DFT results

Q: What does rev-vdW-DF2 give for LiPS3 in C2/m?
A: The average electron effective mass is 1.79 m₀.

Task: estimate the DFT-PBE result for a 2D form of Cu2Sb2Se5.
Answer: unit-cell parameter a 3.892 Å, average nearest-neighbour interatomic distance 2.689 Å, thickness excluding van der Waals radii 12.60 Å, shortest Cu–X distance (X in the first shell) 2.610 Å and maximum first-shell bond length around copper 2.660 Å

Q: What does DFT-PBE give for the lanthanum aluminum oxide LaAlO3 in Imma (remark: doubtful: the cell is unstable against strain in DFT)?
A: The GH is 106.7 GPa, the Young's modulus (Voigt–Reuss–Hill average) is 267.4 GPa, the Poisson's ratio (Voigt–Reuss–Hill average) is 0.253, the longitudinal wave velocity of the polycrystalline aggregate is 7.118 km/s, the S-wave velocity of the polycrystalline material is 4.091 km/s and the θD from the mean sound velocity is 605.7 K.

Q: What does PET-MAD-S 1.6 (machine-learned potential) give for Ge5SiN8 in I-4?
A: The B0 is 220 GPa.

Q: What does DFT-PBE give for beta-GaHO2?
A: The B0 is 126 GPa.

Task: estimate the rev-vdW-DF2 result for 2H-MoTe2 ((0001)-plane biaxial strain: -0.75%).
Answer: unit-cell parameter a 3.508 Å, unit cell dimension c 14.12 Å, ρ 7.752 g/cc, average nearest-neighbour interatomic distance 2.727 Å, shortest Mo–X distance (X in the first shell) 2.727 Å and maximum first-shell bond length around molybdenum 2.727 Å
When unstrained MoTe2 (2H (α), P63/mmc) is measured, a = 3.522 Å. When unstrained MoTe2 (P63/mmc) is measured, the density is 7.7 g/cm³.

Task: estimate the GW (G0W0@PBE) result for fluorite CaF2 ((001)-plane biaxial strain: -1%).
Answer: theoretical Eg^dir 10.95 eV
As measured, unstrained CaF2 (Fm-3m) has a smallest direct gap of 12.1 eV (far-UV reflectance).

Task: estimate the DFT-r2SCAN result for ordered In0.75Ga0.25Te in Cmmm (remark: without LO-TO splitting).
Answer: highest optical phonon frequency at Γ 128 1/cm

Task: estimate the GW (G0W0@PBE) result for C6GeSi5 in P31m.
Answer: theoretical band gap Eg 3.17 eV

Task: estimate the GFN1-xTB (tight binding) result for the tin bismuth telluride SnBi4Te7 in P-3m1.
Answer: mean atomic volume 29.4 A^3/atom

Q: What does rev-vdW-DF2 give for CuGeH12N2O6 in P-1 (with the lattice vectors of H12CuSnN2O6) (remark: doubtful)?
A: The average electron effective mass is 3.68 m₀.

Q: What does DFT (LDA) give for Bi3Sb5 in R3m?
A: The theoretical band gap Eg is 0.00 eV.

Task: estimate the DFT (LDA) result for paraelectric LiNbO3 in R-3c (at 6 GPa).
Answer: mean atomic volume 10.0 A^3/atom
When LiNbO3 (R-3c) at ambient pressure is measured, the volume is 10.29 Å³/atom (diffraction).

Q: What does DFT (LDA) give for O7TeZn4 in F-43m?
A: The unit-cell parameter a is 8.495 Å, the ρ is 5.430 g/cc and the average nearest-neighbour interatomic distance is 1.904 Å.

Task: estimate the DFT-PBE result for F5Fe4O3 in Amm2 (ε_[010] = -2.25%, uniaxial).
Answer: magnetization M 0.04 μ_B/atom

Task: estimate the DFT-PBEsol result for HfVO4 in I-4m2 (started as F222).
Answer: mean atomic volume 12.2 A^3/atom

Task: estimate the DFT-PBEsol result for Ti2NbN3 in Immm (+2.25% biaxial strain in the (001) plane).
Answer: DOS near EF (about ±0.2 eV) 0.419 states/eV per atom, E_strain 16.38 meV per atom and mean biaxial stress (tension positive) 12.36 GPa

Q: What does r²SCAN+D3(BJ) give for INa3S in Pm-3m (initial space group R32)?
A: The mean atomic volume is 28.4 A^3/atom.

Task: estimate the DFT-PBEsol result for the potassium copper vanadium selenide KCu2VSe4 in Ama2 ((100)-plane biaxial strain: -2%) (remark: doubtful).
Answer: average electron effective mass 2.58 m₀

Task: estimate the PBE+D3 result for stannite-type Cu2Se4SnZn ((100)-plane biaxial strain: +0.75%).
Answer: theoretical band gap Eg 0.00 eV
Experimentally, unstrained Cu2Se4SnZn (kesterite, I-4) has a band gap of 1.0 eV (approximate value).

Task: estimate the SevenNet-l3i5+D3(BJ) (machine-learned potential) result for ordered WS0.5SeTe0.5 in P3m1 (P3m1-ordered, unlike-pair fraction 13%).
Answer: mean atomic volume 20.5 A^3/atom

Task: estimate the DFT-PBEsol result for Cs4SeS4 in P-43m.
Answer: formation energy per atom -0.74 eV atom⁻¹

Task: estimate the AM05 result for pyrochlore O7Pb2Ta2 (at 6 GPa).
Answer: average electron effective mass 0.96 m₀

Task: estimate the DFT-HSE06 result for ordered Hf0.2Zr0.8O2 in I4/m ((100)-plane biaxial strain: +1%).
Answer: theoretical Eg^dir 5.171 eV

Q: What does DFT-r2SCAN give for Fe2CoNi5 in Pmmm (-2.4% biaxial strain in the (100) plane)?
A: The magnetization M is 1.40 μ_B/atom.

Q: What does CHGNet 0.3.0 (machine-learned potential) give for K2NiF4-type MnO4Sr2 ((001)-plane biaxial strain: +1.6%)?
A: The mean atomic volume is 13.7 A^3/atom.
Measurements on unstrained MnO4Sr2 (I4/mmm) find a volume of 12.80 Å³/atom (diffraction).

Q: What does PBE+D3(BJ) give for ordered Sn0.5Ge0.25Si0.25O2 in Pm ((001)-plane biaxial strain: +1%)?
A: The mean atomic volume is 10.7 A^3/atom.

Task: estimate the DFT-r2SCAN result for ordered TiSi0.5Ge0.5 in Pmma ((010)-plane biaxial strain: -1%).
Answer: DOS near EF (about ±0.2 eV) 0.366 states/eV per atom, E_strain 2.061 meV per atom and mean biaxial stress (tension positive) -1.674 GPa

Task: estimate the DFT-HSE06 result for C6SiSn5 in P31m.
Answer: theoretical Eg^dir 2.378 eV

Q: What does DFT-PBE give for BeCd2S2Se in P3m1?
A: The average electron effective mass is 0.16 m₀.

Task: estimate the DFT-r2SCAN result for a sheet of Sc2SeTe2 (+2% uniaxial strain in its plane, at right angles to a shortest lattice vector).
Answer: theoretical Eg^dir 1.353 eV

Task: estimate the DFT-PBE result for the lead titanium tin oxide Pb2TiSnO6 in Fm-3m (ε = +2% along [110], all other strain components zero) (remark: doubtful).
Answer: reciprocal of the direction-averaged inverse hole effective mass 1.914 m₀